Task: estimate the DFT-PBEsol result for La₄GeTeSe₂ (I4/mmm, tetragonal).
Answer: calculated energy gap 0.00 eV

Q: What does PET-OMat-S (machine-learned potential) give for Mg₂Cd₂S₃Se (C2, monoclinic)?
A: The G_Hill is 17.56 GPa, the Young's modulus (Voigt–Reuss–Hill average) is 47.27 GPa, the maximum phonon frequency at Γ (simulation cell) is 327.7 1/cm, the relative energy E_rel (reference: Amm2 ordering) is 0.250 meV/atom, the polycrystalline Poisson's ratio ν (Hill average) is 0.346 and the longitudinal sound speed in the polycrystalline material is 4.517 km/s.

Q: What does DFT (r2SCAN) give for NaLuRhSb (P4̄3m, cubic)?
A: The DOS within ~0.4 eV of EF is 0.300 states/eV per atom and the relative energy E_rel (reference: F4̄3m ordering) is 131.9 meV/atom.

Task: estimate the DFT (LDA) result for Mg2SnS2Te (P3m1).
Answer: hole effective mass mh* harmonically averaged over directions 0.436 m₀

Q: What does hybrid DFT (HSE06) give for 3R-CuScO₂?
A: The calculated energy gap is 3.63 eV.
Experiment gives CuScO2 (R-3m) an optical gap of 3.88 eV (3-layer polytype, powder, UV-vis absorption spectra).

Q: What does DFT (r2SCAN) give for Ca2AlCrF10 (P-1) (at 6 GPa)?
A: The largest on-site spin moment is 2.844 μB.

Task: estimate the SevenNet-l3i5 (machine-learned potential) result for MgZn4Se2Te3 (C2/m) (at 1.5 GPa).
Answer: V/N 22.5 Å³ per atom

Task: estimate the DFT (LDA) result for LuCo (Pm-3m) (remark: doubtful: it includes the strain energy of another functional's geometry).
Answer: E_f -0.21 eV atom⁻¹

Q: What does HSE12s give for C₂P₂O₆S₂ (C2/c, monoclinic) (at 6 GPa)?
A: The conduction-band effective mass is 1.10 m₀.

Task: estimate the hybrid DFT (HSE06) result for Sc₆MnTeSe (P6̄2m, hexagonal).
Answer: magnetization M 0.11 μB per atom

Task: estimate the hybrid DFT (HSE06) result for CuIn₅ (P4/mmm, tetragonal) (remark: doubtful: it includes the strain energy of another functional's geometry).
Answer: E_f 0.02 eV atom⁻¹

Task: estimate the HSE06+D3 result for Ga₂InB₃N₆ (P6̄2m, hexagonal).
Answer: calculated energy gap 1.97 eV

Q: What does DFT (r2SCAN) give for MgSiO₃ (Pbca, orthorhombic) (+1.5% shear strain between [010] and [001])?
A: The lowest zone-center optical phonon frequency (negative if imaginary) is 83.64 1/cm.

Task: estimate the optB88-vdW result for HgCN2 (P21/c) (at 8 GPa).
Answer: conduction-band effective mass 0.57 m₀

Q: What does r²SCANh give for C₃H₅AuClN (P2₁/m, monoclinic) (at 0.5 GPa)?
A: The calculated direct band gap is 4.541 eV.

Q: What does PBEsol+DMFT give for LaCo (P6₃/mmc, hexagonal) (+0.5% biaxial strain in the (0001) plane)?
A: The maximum PM-phase persistent d-shell moment is 0.448 μB, the largest instantaneous d-electron local moment is 1.476 μB and the mass enhancement factor is 1.786.